| Formula | Space group | Case | lab value | Functional | Remark | Result |
|---|---|---|---|---|---|---|
| ZrVWC₂ | R3m | under biaxial strain of -1.2% in the (0001) plane | - | TPSS | - | electronic DOS in a window of about ±0.2 eV centered on the Fermi energy 0.358 states/eV per atom |
| ZrTi₃O₈ | C222 | under biaxial strain of -2.4% in the (100) plane | - | PBEsol | doubtful | directionally averaged hole effective mass (harmonic mean) 2.000 m_e |
| V₃Ni₅B₂ | P4/mbm | - | - | PBE | - | ΔEf -0.21 eV atom⁻¹ |
| cubic SrSnO3 | Pm-3m | - | - | SCAN | - | lowest optical-branch frequency at the BZ center (negative for an imaginary mode) 77.49 cm-1 |
| TlGaS₂ (thallium gallium disulfide) | - | freestanding sheet | - | PBEsol | without LO-TO splitting | highest-frequency Γ mode without LO–TO splitting 312 cm-1 |
| Ga₂AlAs₃ | P3m1 | - | - | r2SCAN | - | calculated lowest direct band-gap energy E_dir 1.237 eV |
| Hf₃ZrCN₃ | Pmm2 | under biaxial strain of -3% in the (001) plane | - | PW91 | - | calculated E_gap 0.00 eV |
| In₃AlO₆ | R3 | +1.5% uniaxial strain parallel to [11̄00] | - | PBEsol | doubtful | directionally averaged hole effective mass (harmonic mean) 2.201 m_e |
| MgLa4HgSe8 | I-4 | - | - | PET-MAD-S 1.6 (machine-learned potential) | without LO-TO splitting | highest-frequency Γ mode without LO–TO splitting 203 cm-1 |
| SrCo₂ZrO₆ | P4/mmm | - | - | revTPSS | doubtful | electronic DOS in a window of about ±0.2 eV centered on the Fermi energy 0.165 states/eV per atom |
| TiSSe | P6₃mc | - | - | GFN1-xTB (tight binding) | doubtful: it relaxed to a cell whose proportions differ from the given one's by over 8% | V/N 18.1 Å³/atom |
| PbSi3C2Ge2 | Pm | - | - | PBEsol | - | electronic DOS in a window of about ±0.2 eV centered on the Fermi energy 0.071 states/eV per atom |
| Sb₂SeTe₂ | - | freestanding sheet | - | LDA | doubtful | VBM depth below vacuum 5.57 eV |
| Mg₂TiGeO₆ | R3 | under biaxial strain of -0.5% in the (0001) plane | - | PBE | - | calculated lowest direct band-gap energy E_dir 3.236 eV |
| cubic perovskite RbZnF3 | Pm-3m | +0.75% shear strain between [110] and [001] | - | BLYP | - | calculated lowest direct band-gap energy E_dir 4.614 eV |
| HfZrSiN₃ | P3m1 | - | - | LDA | - | ΔEf -1.50 eV atom⁻¹ |
| KYTiO4 | P4/nmm | - | - | PBEsol | - | density 4.310 g/cm³; average nearest-neighbour interatomic distance 2.050 Å; a-axis lattice constant 3.773 Å; unit-cell parameter c 12.98 Å; mean bond length between the Y site and its 9 nearest neighbours 2.501 Å |
| Co (cobalt) | Fd3̄m | - | Co (P63/mmc): Debye temperature = 440 K (calorimetric, Debye fit near T/theta = 0.3) | PET-OMat-S (machine-learned potential) | - | Debye temperature (elastic) 444.4 K |
| InGaPAs | P3m1 | -2% uniaxial strain parallel to [0001] | - | PBEsol | - | V/N 23.7 Å³/atom |
| Sn₂PbSi | Pmm2 | - | - | PW91 | - | V/N 34.3 Å³/atom |
| CePtGa₃ | I4̄m2 | - | - | LAK | - | largest local spin magnetic moment μ_spin 0.910 Bohr magnetons |
| CdZnW₂O₈ | P2 | -1.5% uniaxial strain parallel to [010] | - | LDA | doubtful | directionally averaged hole effective mass (harmonic mean) 1.036 m_e |
| Sn₅C₄Ge | R3m | - | - | rev-vdW-DF2 | - | V/N 18.4 Å³/atom |
| Ag₂InSbO₅ | P4mm | - | - | CHGNet 0.3.0 (machine-learned potential) | - | second-order elastic constant C44 4.31 GPa; VRH Poisson's ratio 0.400 |
| Al3SbAs2 | P3m1 | +2.25% shear strain between [11-20] and [1-100] | - | PBE | - | average nearest-neighbour interatomic distance 2.512 Å; shortest bond length from Al to its first coordination sphere 2.484 Å; longest Al bond length in the first coordination shell 2.684 Å |
| CsKI₂ | P3̄m1 | - | - | MACE-MPA-0 (machine-learned potential) | - | lowest optical-branch frequency at the BZ center (negative for an imaginary mode) 42.76 cm-1 |
| GeBr4 | P21/c | - | a = 10.183, b = 6.779, c = 10.292 Å (single crystal, 93 K, single-crystal X-ray diffraction, on the paper's own axes) | r2SCAN+D3(BJ) | - | a-axis lattice constant 10.13 Å; cell length b 6.744 Å; unit-cell parameter c 10.25 Å; density 3.807 g/cm³; average nearest-neighbour interatomic distance 2.281 Å; lattice parameter β (conventional cell) 102.2 ° |
| PbSnSTe | Pmm2 | under biaxial strain of -0.5% in the (001) plane | - | LDA | - | calculated E_gap 0.00 eV |
| LiInO₂ (lithium indium oxide) | I4₁/amd | (100) plane strained biaxially by +3.6%, remaining dimensions unchanged | - | PBEsol | doubtful | total energy per atom referenced to zero strain 16.75 meV per atom |
| TaTe4 | P4/mcc | - | - | MACE-MPA-0 (machine-learned potential) | - | B0 39 GPa |
| Li₆NBr₃ | I4/m | starting from the monoclinic Cm structure | - | SevenNet-l3i5+D3(BJ) (machine-learned potential) | - | ΔE (vs. I4/m phase) 0.000 meV per atom |
| TiGeSi₂O₈ | Immm | - | - | PBEsol | - | V/N 8.9 Å³/atom |